- WRe2Rh2 in R-3m, #166, spin-paired calculation: DFT-r2SCAN rigidity modulus 142 GPa, modulus of elasticity in tension 373 GPa
- silver trifluoromethanesulfonate (AgCSO3F3) in R-3, #148: r²SCAN+D4 volume per atom 14.1 A^3/atom; vs lab value: volume = 14.78 Å³/atom (100 K, diffraction)
- Hg3O(SO4) in C2: DFT-r2SCAN enthalpy of formation -0.83 eV per atom
- Na2Al2O(BO3)2 in P312: r²SCAN+rVV10 ρ 2.56 g/cm3, energy relative to competing phases 24 meV atom⁻¹, cohesive energy (E_coh) 6.05 eV per atom; vs lab value: Na2Al2O(BO3)2 (trigonal, P-31c): density = 2.532 g/cm³ (powder, calculated from X-ray cell, X-ray Rietveld refinement)
- selenium (Se) in I41/acd, #142: DFT-PBE volume per atom 50.9 A^3/atom; vs lab value: Se (P21/c): volume = 30.13 Å³/atom (diffraction)
- magnesium iodate (Mg(IO3)2) in P21, #4: DFT-r2SCAN calculated bandgap energy 4.04 eV
- Fe2RhSi in P4/nmm: DFT-r2SCAN ρ 8.45 g/cm3, energy relative to competing phases -27 meV atom⁻¹, cohesive energy (E_coh) 5.33 eV per atom, DOS at the Fermi level 0.27 per eV per atom
- K2NaMnBr6 in P21/c: r²SCAN+U enthalpy of formation -1.51 eV per atom
- LaFe4Si12 in Im-3, #204: DFT-r2SCAN enthalpy of formation 0.05 eV per atom
- BaH2 in Pnma: r²SCAN+rVV10 volume per atom 18.1 A^3/atom; vs lab value: volume = 18.54 Å³/atom (diffraction)
- LuHfC in P3m1, #156: DFT-r2SCAN ρ 11.24 g/cm3, energy relative to competing phases 101 meV atom⁻¹, cohesive energy (E_coh) 6.73 eV per atom, DOS at the Fermi level 0.36 per eV per atom
- pyrite-type nickel diselenide in Pa-3, #205: DFT-r2SCAN current spin polarization along the optimal direction 0.0 %, maximal altermagnetic spin-splitting energy 0.00 eV, mean altermagnetic spin-splitting energy ⟨ΔE⟩ 0.000 eV, altermagnetic (AM) stabilisation energy ΔE = min(E_non-AM) − min(EAM) -0.8 meV per magnetic atom
- TiFeSb in P4/nmm, #129: r²SCAN+rVV10 ρ 7.14 g/cm3, energy relative to competing phases 46 meV atom⁻¹, cohesive energy (E_coh) 4.55 eV per atom, DOS at the Fermi level 0.44 per eV per atom
- arsenic(III) iodide (AsI3) in Fdd2, #43: r²SCAN+D4 ρ 4.78 g/cm3, energy relative to competing phases 5 meV atom⁻¹; vs lab value: AsI3 (hexagonal, R-3): density = 4.73 g/cm³ (298 K)
- BaCeO3 in Pnma, no spin: DFT-r2SCAN compression modulus 120 GPa
- ullmannite-type IrSbSe: DFT-r2SCAN volume per atom 20.1 A^3/atom